| Compound | Symmetry | Case | Functional | Remark | Result | observed |
|---|---|---|---|---|---|---|
| rhombohedral PbZrMg$_2$O$_6$ | R3 | +2% (0001) biaxial strain | r²SCAN | - | average electron effective mass 0.56 m_e | - |
| Ni3Pt4Cu | P4/mmm | - | GGA-PBEsol | - | net magnetic moment μ 0.40 μB per atom | - |
| rhombohedral Cu$_2$NiBa | R$\bar{3}$m | - | r2SCAN+rVV10 | - | volume 20.2 Å3/atom | - |
| tetragonal PbAgSeF | P4/nmm | +1% (001) biaxial strain | r²SCAN | - | volume 20.4 Å3/atom | - |
| monoclinic Bi$_2$Sc$_2$Sb$_2$Te$_9$ | Cm | external pressure of 2 GPa | r2SCAN+D3(BJ) | - | volume 31.1 Å3/atom | - |
| rhombohedral Ge$_3$Te$_4$ | R$\bar{3}$m | external pressure of 4 GPa | MS0 | - | density of states within about 0.2 eV of the Fermi energy 0.487 states/eV per atom | - |
| monoclinic Ga$_4$Sc$_5$ | C2/m | - | r²SCAN | - | volume 19.6 Å3/atom | - |
| orthorhombic NiIr$_2$ | Pnma | - | MACE-MPA-0 (machine-learned potential) | - | volume 13.5 Å3/atom | - |
| orthorhombic MoNbO$_5$ | Pmma | - | r²SCAN | - | calculated band gap 0.00 eV | - |
| orthorhombic Pt$_5$IrWTa | Amm2 | - | GGA-PBEsol | without LO-TO splitting | maximum zone-center phonon frequency (no LO-TO splitting) 189 cm^-1 | - |
| triclinic C$_{18}$H$_{12}$N$_4$ | P$\bar{1}$ | (001) plane strained biaxially by +3%, remaining dimensions unchanged | rVV10 | - | average electron effective mass 1.34 m_e | - |
| PbMg2Zn2SeTe4 | Cm | on the lattice of HgMg2Zn2SeTe4 | GGA-PBEsol | - | average electron effective mass 0.23 m_e | - |
| HfTiNbGa | P4mm | - | r²SCAN | - | density of states within about 0.2 eV of the Fermi energy 0.954 states/eV per atom; average Fermi velocity 3.647 10⁵ m/s; isotropic shear modulus μ (Hill approximation) 46.34 GPa; Hill Young's modulus E$_H$ 124.1 GPa; elastic stiffness coefficient c$_{11}$ 164.4 GPa; elastic stiffness coefficient c$_{12}$ 128.7 GPa | - |
| hexagonal Al$_3$CuNiPdZr$_3$ | P$\bar{6}$ | - | r²SCAN | - | a-axis length 6.653 Å; c-axis length 3.913 Å; mass density 6.456 g/cm³; average distance from each atom to its closest neighbor 2.599 Å; minimum first-shell distance around Zr 2.708 Å; largest Zr–ligand distance in the first coordination shell 3.092 Å | - |
| tetragonal TiZrSrBaO$_6$ | P4mm | - | HSE | - | calculated direct band gap 3.592 eV | - |
| tetragonal Ni$_9$Co$_2$Rh | P4/mmm | - | MACE-MPA-0 (machine-learned potential) | - | elastic stiffness coefficient c$_{44}$ 136.0 GPa; isotropic Poisson ratio (VRH) 0.297; longitudinal acoustic velocity (polycrystalline average) 6.232 km/s; shear sound speed (polycrystalline) 3.348 km/s; θ$_D$ from the mean sound velocity 496.2 K | - |
| tetragonal SnNi$_2$La$_2$SiP$_2$ | P4mm | - | WC | - | density of states within about 0.2 eV of the Fermi energy 0.608 states/eV per atom | - |
| orthorhombic PbSrCu$_2$Lu$_2$S$_6$ | Amm2 | uniaxially strained by +0.75% along [100] | HSE | - | calculated band gap 2.57 eV | - |
| tetragonal Sn$_3$Cd$_2$ZnO$_6$ | P4mm | external pressure of 6 GPa | rev-vdW-DF2 | - | volume 14.8 Å3/atom | - |
| hexagonal ZrS$_2$ | P6$_3$mc | - | SCAN | - | calculated direct band gap 1.852 eV | - |
| tetragonal Bi$_3$O$_4$At | P4/mmm | - | PET-MAD-S 1.6 (machine-learned potential) | - | isotropic shear modulus μ (Hill approximation) 37.85 GPa; Hill Young's modulus E$_H$ 95.62 GPa; elastic stiffness coefficient c$_{11}$ 148.8 GPa; elastic stiffness coefficient c$_{12}$ 62.77 GPa; elastic stiffness coefficient c$_{13}$ 31.16 GPa; elastic stiffness coefficient c$_{33}$ 89.30 GPa | - |
| trigonal Mo$_2$SSe$_2$Te | P3m1 | +3% (0001) biaxial strain | rev-vdW-DF2 | doubtful: the gap is so narrow that the bands may be crossed or inverted | calculated band gap 0.05 eV | - |
| monoclinic NbBiO$_4$ | C2/c | - | HSE | - | minimum first-shell distance around O 1.864 Å; largest O–ligand distance in the first coordination shell 1.919 Å | - |
| Ba2BiNbO6 | C2/m | - | DD-r2SCANH | - | calculated band gap 3.41 eV | Ba2BiNbO6 (double perovskite, R-3): band gap = 2.8 eV (film, 300 K, UV-vis-NIR absorption) |